First-principles data

## potassium bismuth hafnium oxide KBiHf2O6 (space group Pmm2, #25), at 2.5 GPa
PET-OMAD-S+D3(BJ) (machine-learned potential) results
V/N: 13.4 Å3/atom

## GeNi2SiYb (space group I4mm, #107)
PET-OMat-S (machine-learned potential) results
second-order elastic constant C44: 64.07 GPa

## intermetallic KAu5 (space group P6/mmm, #191)
r²SCAN results
V/N: 21.7 Å3/atom
experiment: volume 20.75 Å³/atom (diffraction)

## Ga8GeO16Sn (space group P-1, #2)
r²SCAN results
electron effective mass m*: 0.27 mₑ

## H4MnO2Br2 (space group C2/m), +2% uniaxial strain along [010]
GGA-PBEsol results
remark: not the ground state
net spin moment: 0.56 μB per atom

## delafossite AgN2Ta
GGA-PBEsol results
electron effective mass m*: 0.33 mₑ

## HfO8SiTiZr (space group P2, #3), +2% biaxial strain in the (100) plane
DFT-LDA results
remark: doubtful
mh* (harmonic average over directions): 3.155 mₑ

## vanadium cobalt nickel silicide V3Co4NiSi4 (space group Pm, #6), -2.4% biaxial strain in the (001) plane, other dimensions held
GGA-PBE results
mean distance to the closest neighbouring atom: 2.288 angstrom
shortest V–neighbor distance in the first coordination shell: 2.456 angstrom
longest V–neighbour distance in the first coordination sphere: 3.062 angstrom

## intermetallic Cd3Y2Pb3 (space group P-6m2, #187)
DFT-LDA results
density of states N(E) averaged over approximately EF ± 0.2 eV: 0.473 states/eV per atom

## InGaS2 (space group R3m), +2% biaxial strain in the (0001) plane
PBE+D3(BJ) results
out-of-plane strain normal to (0001): -1.347 %

## lithium fluoride Li2F (space group P-3m1, #164)
GGA-PBE results
density of states N(E) averaged over approximately EF ± 0.2 eV: 0.136 states/eV per atom
G_VRH: 15.11 GPa
Hill-averaged Young's modulus: 39.10 GPa
second-order elastic constant C11: 73.73 GPa
second-order elastic constant C12: 22.49 GPa
second-order elastic constant C13: -0.23 GPa

## yttrium tantalum oxide YTaO4 (space group P21/c, #14)
AM05 results
electron effective mass m*: 0.64 mₑ

## niobium titanium vanadium silicide Nb2TiVSi4 (space group Pmm2, #25), +2.4% uniaxial strain along [100]
GGA-PBEsol results
longest V–neighbour distance in the first coordination sphere: 2.850 angstrom
average strain perpendicular to the loading direction: -1.266 %

## intermetallic AgIn (space group C2/m, #12), -3.6% biaxial strain in the (001) plane
r²SCAN results
calculated band gap: 0.00 eV

## sodium yttrium zirconium oxide NaYZr2O6 (space group P4/mmm, #123), at 4 GPa
GGA-PBEsol results
a-axis length: 3.995 angstrom
length of lattice vector c: 8.206 angstrom
mass per unit volume: 4.949 g cm⁻³
mean distance to the closest neighbouring atom: 2.173 angstrom
average nearest-neighbor distance at the 6-coordinate Zr site: 2.038 angstrom

## Sb2Te3, sheet
PW91 results
ionization potential (IP): 4.79 eV